Computed values

## AlB2N3 (space group Imm2), at 10 GPa
r²SCAN results
cell parameter a: 2.693 Å
cell length b: 8.099 Å
c lattice constant: 3.876 Å
mass density: 3.560 g/cm3
mean nearest-neighbour (NN) spacing: 1.601 Å
minimum first-shell distance around B: 1.557 Å

## Si<sub>4</sub>C<sub>3</sub>Ge (space group #121), at 2.5 GPa
r²SCAN results
lowest zone-center optical phonon frequency (negative if imaginary): 225.9 cm⁻¹

## Sr2CaAu (space group Amm2)
PET-OMat-S (machine-learned potential) results
bulk modulus: 20 GPa

## Ba<sub>3</sub>Lu<sub>4</sub>O<sub>9</sub> (space group #146)
r²SCAN results
calculated E<sub>g</sub>^dir: 3.947 eV
lab value: band gap 5.64 eV (powder, diffuse reflectance)

## ZrHfGa<sub>6</sub> (space group #123)
r²SCAN results
volume per atom: 17.0 Å³/atom

## HgZn3Te4 (space group P3m1)
DD-RSH-CAM results
calculated E<sub>g</sub>^dir: 1.459 eV

## PtIrSi (space group P4/nmm), on the lattice of PtNiSi
HSE06 results
calculated band gap E<sub>g</sub>: 0.00 eV

## Hg<sub>2</sub>GeSiAs<sub>4</sub> (space group #82), +2% uniaxial strain along [001], other dimensions held
GGA-PBEsol results
remark: without LO-TO splitting
top zone-centre optical mode: 351 cm⁻¹

## In<sub>2</sub>Ga<sub>2</sub>N<sub>3</sub>As (space group #25), +3.6% biaxial strain in the (010) plane
HSE03 results
volume per atom: 16.6 Å³/atom

## Ge<sub>3</sub>C (space group #44)
PET-OMat-S (machine-learned potential) results
volume per atom: 18.0 Å³/atom

## Ca<sub>2</sub>Pt<sub>5</sub>AuAl<sub>4</sub> (space group #65), +1.5% uniaxial strain along [001]
optB88-vdW results
remark: doubtful
DOS within ~0.4 eV of E<sub>F</sub>: 0.325 states/eV per atom
ΔE vs. the undeformed cell: 2.637 meV atom⁻¹

## PdCuSb2 (space group P-3m1)
r²SCAN results
remark: doubtful
mean magnitude of the group velocity on the Fermi surface: 7.311 10⁵ m/s

## VCoSi (space group F-43m)
PET-OMat-S (machine-learned potential) results
arithmetic mean of the Voigt and Reuss shear moduli: 95.16 GPa
Young's modulus E in the Hill approximation: 244.8 GPa
stiffness matrix element C11: 314.6 GPa
stiffness matrix element C12: 128.7 GPa
stiffness matrix element C44: 96.67 GPa
ν (Hill average): 0.286

## TaAl<sub>3</sub> (space group #123)
OFR2 results
volume per atom: 16.3 Å³/atom
lab value: TaAl3 (I4/mmm): volume 15.75 Å³/atom (293 K, diffraction)

## Sc<sub>3</sub>AuO<sub>6</sub> (space group #2)
r2SCAN+D3(BJ) results
m<sub>h</sub>* (harmonic average over directions): 1.761 m_0

## Y<sub>2</sub>ScInN<sub>4</sub> (space group #25), -2.4% uniaxial strain along [001]
r²SCAN results
cell parameter a: 3.368 Å
cell length b: 4.830 Å
c lattice constant: 6.494 Å
mass density: 6.186 g/cm3
mean nearest-neighbour (NN) spacing: 2.311 Å
minimum first-shell distance around Y: 2.331 Å